Compound; experiment; Functional; Magnetization M [μB per atom]
monoclinic CoV2O6; saturation moment per atom = 0.5 μB (powder, in a saturating field, 2 K, SQUID-VSM); r2SCAN meta-GGA; 0.33